compound & symmetry & case & functional & result & expt. \\
\hline
V$_{8}$Mn$_{2}$CGe$_{6}$ & #162 & - & PBE & lattice constant a 7.259 Å; lattice constant c 4.850 Å & - \\
CoKO$_{2}$ & #67 & (001) biaxial strain, ε = +3% & LDA & lattice constant a 5.371 Å; lattice constant b 5.374 Å; lattice constant c 7.551 Å; density 3.963 g/cm³; mean distance to the nearest neighbour 2.018 Å; shortest distance from O to its first shell of neighbours 1.720 Å & unstrained CoKO2 (tetragonal, P4/nmm): density = 3.65 g/cm³ (powder, directly measured, not X-ray density) \\
Ni$_{12}$Lu$_{2}$AsP$_{6}$ & #6 & - & PBE & lattice constant a 9.029 Å; lattice constant b 3.663 Å; lattice constant c 9.070 Å; β of the conventional cell 119.8 ° & - \\
Al$_{2}$PSb & #123 & - & r²SCAN & lattice constant a 3.848 Å; lattice constant c 5.415 Å; density 4.280 g/cm³; mean distance to the nearest neighbour 2.707 Å & - \\
Zn$_{4}$Fe$_{2}$Rb$_{2}$O$_{7}$ & #136 & - & PBE+U & lattice constant a 11.08 Å; lattice constant c 3.462 Å & - \\
15R-SiC & - & (0001) biaxial strain, ε = +0.75% & PBEsol & lattice constant a 3.105 Å; lattice constant c 37.73 Å; density 3.170 g/cm³; mean distance to the nearest neighbour 1.893 Å; shortest distance from Si to its first shell of neighbours 1.891 Å; longest distance from Si to its first shell of neighbours 1.899 Å & unstrained SiC (15R, R3m): a = 3.08, c = 37.801 Å, density = 3.21 g/cm³ \\
Zn$_{2}$Cd$_{2}$MgTe$_{5}$ & #44 & (001) biaxial strain, ε = -1% & PBEsol & lattice constant a 4.403 Å; lattice constant b 4.409 Å; lattice constant c 32.15 Å; density 5.417 g/cm³; mean distance to the nearest neighbour 2.698 Å; shortest distance from Mg to its first shell of neighbours 2.763 Å & - \\
ScRh6C2S2 & Pm & +1% biaxial strain in the (100) plane & PBEsol & lattice constant a 6.646 Å; lattice constant b 3.275 Å; lattice constant c 7.162 Å; density 8.635 g/cm³; mean distance to the nearest neighbour 2.091 Å; shortest distance from Sc to its first shell of neighbours 2.432 Å & - \\
Sn$_{5}$Ge$_{3}$ & #8 & +3% [010] uniaxial strain & r²SCAN & lattice constant a 16.21 Å; lattice constant b 4.535 Å; lattice constant c 7.556 Å; density 5.455 g/cm³; mean distance to the nearest neighbour 2.649 Å; shortest distance from Sn to its first shell of neighbours 2.650 Å & - \\
Zn7S4Se3 & R3m & R3m order with 29% unlike pairs & r²SCAN & lattice constant a 3.894 Å; lattice constant c 66.78 Å; density 4.675 g/cm³; mean distance to the nearest neighbour 2.362 Å & - \\
HfCrFe2 & P4/mmm & -1.2% uniaxial strain along [001] & PBEsol & lattice constant a 2.811 Å; lattice constant c 6.387 Å; density 11.26 g/cm³; mean distance to the nearest neighbour 2.466 Å; shortest distance from Hf to its first shell of neighbours 2.750 Å; longest distance from Hf to its first shell of neighbours 2.811 Å & - \\
Al$_{5}$Cu$_{3}$NiFe & #8 & - & PBE & lattice constant a 7.060 Å; lattice constant b 4.068 Å; lattice constant c 9.930 Å; β of the conventional cell 90.00 ° & - \\
orthorhombic SiS2 & Ibam & at 2 GPa & PBE+D3(BJ) & lattice constant a 5.202 Å; lattice constant b 9.014 Å; lattice constant c 5.456 Å; density 2.394 g/cm³; mean distance to the nearest neighbour 2.131 Å; shortest distance from Si to its first shell of neighbours 2.131 Å & SiS2 (Ibam): a = 5.564 Å (structure determination, on the paper's own axes); SiS2 (orthorhombic, Ibam) at ambient pressure: density = 2.04 g/cm³ \\
HfZrSi2O8 & Amm2 & at 1.5 GPa & PBEsol & lattice constant a 3.610 Å; lattice constant b 6.006 Å; lattice constant c 11.79 Å; density 5.896 g/cm³; mean distance to the nearest neighbour 1.858 Å & - \\
InScY$_{6}$N$_{8}$ & #12 & +1.5% [100] uniaxial strain & r²SCAN & lattice constant a 22.57 Å; lattice constant b 3.406 Å; lattice constant c 5.913 Å; density 5.910 g/cm³; mean distance to the nearest neighbour 2.394 Å; shortest distance from Y to its first shell of neighbours 2.379 Å & - \\
wurtzite CdSe & P63mc & - & PBEsol & lattice constant a 4.296 Å; lattice constant c 7.013 Å; density 5.672 g/cm³; mean distance to the nearest neighbour 2.629 Å; shortest distance from Se to its first shell of neighbours 2.629 Å; longest distance from Se to its first shell of neighbours 2.634 Å & a = 6.05 Å, density = 5.66 g/cm³ (cadmoselite, wurtzite type, X-ray density) \\